Q: What does DFT-HSE06 give for Sc$_{2}$Fe$_{3}$Ir (R-3m, no. 166)?
A: The magnetic moment is 1.20 μB/atom.

Q: What does DFT-HSE06 give for Ag$_{2}$FeVS$_{4}$ (Amm2, no. 38) (remark: not the ground state)?
A: The magnetic moment is 0.12 μB/atom.

Task: estimate the DFT-PBEsol result for MgSc$_{3}$Mn$_{2}$ (P4/mmm, no. 123) (constrained to the MgSc$_{3}$Ru$_{2}$ lattice).
Answer: magnetic moment 0.52 μB/atom

Q: What does AM05 give for FePtNi (I4mm, no. 107)?
A: The magnetic moment is 1.27 μB/atom.

Q: What does AM05 give for MnPtF$_{6}$ (R-3, no. 148) (under uniaxial strain of +3% in the [11-20] direction)?
A: The magnetic moment is 0.00 μB/atom.

Task: estimate the TASK result for In$_{2}$Ga$_{2}$TiN$_{5}$ (R3m, no. 160).
Answer: magnetic moment 0.09 μB/atom

Task: estimate the DFT-PBEsol result for MnAg$_{2}$SnTe$_{4}$ (I-42m, no. 121).
Answer: magnetic moment 0.56 μB/atom

Q: What does HISS give for MoRh2Al (I4/mmm)?
A: The magnetic moment is 0.21 μB/atom.

Q: What does optB86b-vdW give for VCrNi$_{10}$ (C2/m, no. 12)?
A: The magnetic moment is 0.14 μB/atom.

Q: What does HSEsol give for Ti$_{3}$Rh (Fm-3m, no. 225) (remark: not the ground state)?
A: The magnetic moment is 0.76 μB/atom.

Task: estimate the DFT-HSE06 result for TmSc$_{2}$O$_{4}$I (P4/mmm, no. 123).
Answer: magnetic moment 0.25 μB/atom

Task: estimate the r2SCAN+rVV10 result for CaMnF$_{6}$ (R-3, no. 148) (remark: doubtful: it relaxed to a cell whose proportions differ from the given one's by over 8%).
Answer: magnetic moment 0.38 μB/atom

Task: estimate the DFT-HSE06 result for CoCu$_{5}$ (P4/mmm, no. 123).
Answer: magnetic moment 0.35 μB/atom

Q: What does DFT (LDA) give for RbNiPF$_{6}$ (P3, no. 143)?
A: The magnetic moment is 0.22 μB/atom.

Q: What does DFT (LDA) give for TcNiPdSe$_{6}$ (P312, no. 149) (remark: doubtful: a missing or small moment may come from starting with too little spin, or none)?
A: The magnetic moment is 0.00 μB/atom.

Task: estimate the r2SCAN+D3(BJ) result for CdCuVO$_{4}$ (Cm, no. 8).
Answer: magnetic moment 0.17 μB/atom

Task: estimate the SCAN result for Ba$_{2}$VSbO$_{6}$ (Fm-3m, no. 225).
Answer: magnetic moment 0.20 μB/atom

Q: What does AM05 give for Zn$_{5}$NiO$_{6}$ (C2/m, no. 12) ([100], [010] shear strain component = +3%)?
A: The magnetic moment is 0.17 μB/atom.

Q: What does DFT-HSE06 give for CoPt2Pd (P4/mmm)?
A: The magnetic moment is 0.75 μB/atom.

Task: estimate the TPSS result for FeAl (Imma) (at 6 GPa) (remark: doubtful: the cells may differ in a second way, such as a distortion that only some of them made, so their differences needn't come from the stated change).
Answer: magnetic moment 0.76 μB/atom

Task: estimate the PBEsol+SOC result for Nb$_{2}$Mn (I4/mcm, no. 140).
Answer: magnetic moment 0.28 μB/atom

Task: estimate the DFT-PBEsol result for MnGaO$_{3}$ (P6$_{3}$/mmc, no. 194).
Answer: magnetic moment 0.80 μB/atom

Task: estimate the DFT-PBEsol result for Co$_{5}$Al$_{2}$In (I4/mmm, no. 139).
Answer: magnetic moment 0.58 μB/atom

Task: estimate the HSE06+D3(BJ) result for CuRhF4 (Cmmm) (remark: doubtful).
Answer: magnetic moment 0.00 μB/atom

Task: estimate the DFT-PBEsol result for PdNi$_{2}$Ga (P4/mmm, no. 123).
Answer: magnetic moment 0.18 μB/atom

Q: What does HSEsol give for W$_{4}$TiC$_{5}$ (P-6m2, no. 187)?
A: The magnetic moment is 0.06 μB/atom.

Q: What does DFT (LDA) give for NiIr3Co4 (C222)?
A: The magnetic moment is 0.64 μB/atom.

Task: estimate the DFT-HSE06 result for LuGdO$_{4}$ (Cm, no. 8).
Answer: magnetic moment 1.17 μB/atom

Experiment gives unstrained Fe3Ge (Fm-3m) a saturation moment per atom of 1.323 μB (saturation magnetisation).
Task: estimate the DFT-HSE06 result for Fe3Ge (Fm-3m) (+2.4% uniaxial strain along [111], other dimensions held).
Answer: magnetic moment 2.14 μB/atom

Q: What does DFT-PBEsol give for Mn$_{3}$ZnS$_{2}$Te$_{2}$ (Pm, no. 6) ([001], [010] shear strain component = +3.6%)?
A: The magnetic moment is 0.00 μB/atom.

When CrPt3 (Pm-3m) is measured, the net moment is 0.63 μB/atom (from the magnetisation, on an annealed alloy).
Q: What does DFT-HSE06 give for Cu3Au-type CrPt$_{3}$ (biaxially strained by +1.5% in the (001) plane, cell otherwise fixed)?
A: The magnetic moment is 0.67 μB/atom.

Q: What does PBEsol+SOC give for Fe2Ni3Au (P4/mmm) (on the lattice of Fe2Ni3Cu)?
A: The magnetic moment is 1.10 μB/atom.